DFT results

According to rSCAN, AgCo in P-6m2 has a magnetic moment per atom of 0.89 μ_B/atom. According to PET-OMat-S (machine-learned potential), PdCo3Ge4 in No. 6 has a ΔHf of -0.26 eV/atom. At the DFT-PBE level, CoNiAl2 in No. 31 (remark: doubtful: it includes the strain energy of another functional's geometry) shows a ΔHf of -0.45 eV/atom. According to WC, RhCd2 in No. 123 (under biaxial strain of +0.8% in the (001) plane) has a calculated Eg of 0.00 eV. At the SevenNet-l3i5 (machine-learned potential) level, ordered PtGe0.25Si0.75 in No. 6 (under biaxial strain of -2.4% in the (100) plane) shows an E_strained − E_unstrained of 7.922 meV per atom and a half-trace of the in-plane stress tensor (compression negative) of -3.128 GPa. At the DFT-r2SCAN level, a nanosheet of TiSSe (uniaxial strain εyy = -1.2%, y in-plane and ⊥ shortest lattice vector) shows a near-Fermi-level density of states (DOS, window half-width ≈ 0.2 eV) of 0.162 states/eV per atom, an E_strained − E_unstrained of 1.398 meV per atom and a uniaxial membrane stress (negative in compression) of -0.918 N/m. According to RPBE, Ag5PS4Cl2 in No. 38 (remark: doubtful: it includes the strain energy of another functional's geometry) has a ΔHf of -0.24 eV/atom. According to DFT-PBE, TiWCo4 in F-43m (-3% uniaxial strain along [110], other dimensions held) has a near-Fermi-level density of states (DOS, window half-width ≈ 0.2 eV) of 1.570 states/eV per atom, a spin polarisation in the vicinity of the Fermi level of -14.82 %, a highest spin magnetic moment among all atomic sites of 0.417 μB and a uniaxial tensile stress (negative in compression) of -13.82 GPa. At the PBE+rVV10L level, LaPdGa2 in No. 65 (under uniaxial strain of -1% in the [001] direction) shows a near-Fermi-level density of states (DOS, window half-width ≈ 0.2 eV) of 0.637 states/eV per atom. According to PET-OMat-S (machine-learned potential), FePt3Ni2 in No. 10 has a V/N of 13.2 Å³/atom. According to DFT-PBE, Ti2CN in No. 123 (at 8 gigapascals) has a V/N of 9.6 Å³/atom. According to GFN1-xTB (tight binding), Ge4C in No. 12 has a Voigt–Reuss–Hill shear modulus of 38.94 GPa and a Young's modulus (Voigt–Reuss–Hill average) of 101.7 GPa. According to DFT-PBE, Na2NiF6 in No. 225 has a V/N of 12.6 Å³/atom. According to DFT-r2SCAN, TaW in No. 65 has a unit cell dimension a of 3.228 Å, a lattice parameter b of 4.615 Å, a unit-cell edge length c of 4.525 Å, a mass per unit volume of 17.97 g/cm3, a mean NN distance of 2.779 Å and a d_min(W–first shell) of 2.779 Å. At the DFT-PBEsol level, Hf2ZrTi3H6 in No. 6 (under uniaxial strain of +2.4% in the [001] direction) shows a near-Fermi-level density of states (DOS, window half-width ≈ 0.4 eV) of 0.603 states/eV per atom. According to DFT-PBEsol, NaLiMn2O4 in No. 3 (under uniaxial strain of -2% in the [001] direction) has a calculated Eg of 1.13 eV. When unstrained SiO2 (P3221) is measured, the volume is 12.55 Å³/atom (diffraction). At the non-SCC DFTB (tight binding) level, SiO2 in No. 33 (under uniaxial strain of -0.8% in the [001] direction) shows a V/N of 13.8 Å³/atom. According to DFT-r2SCAN, a sheet of CrSBr (+2.4% uniaxial strain in its plane, at right angles to a shortest lattice vector, other dimensions held) has a magnetic moment per atom of 1.00 μ_B/atom. At the DFT-PBE level, RbScPBr in No. 160 shows a mass per unit volume of 3.495 g/cm3, a mean NN distance of 2.890 Å, a unit cell dimension a of 4.059 Å, a unit-cell edge length c of 24.10 Å and a mean distance d_avg of the 6 nearest atoms from the Rb site of 3.426 Å. At the PBE0@PBE level, Cd2MgSeTe2 in No. 156 ((0001) plane strained biaxially by +2%, remaining dimensions unchanged) shows a calculated smallest valence-to-conduction band gap at the same k-point of 1.808 eV. According to GFN1-xTB (tight binding), wurtzite GaN in P63mc has a min. optical phonon freq. at Γ (imag. as negative) of 97.09 cm^-1. At the DFT-PBE level, Ti4TaGa4Al in No. 12 (under uniaxial strain of -1% in the [001] direction) shows a near-Fermi-level density of states (DOS, window half-width ≈ 0.2 eV) of 0.669 states/eV per atom, an E_strained − E_unstrained of 0.953 meV per atom and a uniaxial tensile stress (negative in compression) of -1.567 GPa. At the DFT-r2SCAN level, Ga4ScAlN6 in No. 8 (under uniaxial strain of -1.2% in the [001] direction) shows a longest Al bond length in the first coordination shell of 1.930 Å and a mean transverse normal strain of 0.353 %. At the DFT (LDA) level, Zn2SeTe in P3m1 shows a C13 of 35.03 GPa, a C33 of 121.1 GPa, a C44 of 22.60 GPa, a polycrystalline Poisson's ratio ν (Hill average) of 0.305, a longitudinal acoustic velocity (polycrystalline average) of 4.147 km/s and a transverse sound velocity vt of the polycrystalline aggregate of 2.198 km/s.